compound; space group; case; observed; theory; result
Ag; Im-3m; -; Ag (Fm-3m): volume 16.87 Å³/atom (diffraction); SevenNet-l3i5 (machine-learned potential); V/N 18.2 Å^3/atom
MgSe2Zn; P-6m2; uniaxial strain ε = +1% along [0001]; -; GGA-PBEsol; mean lateral strain ε_lat -0.223 %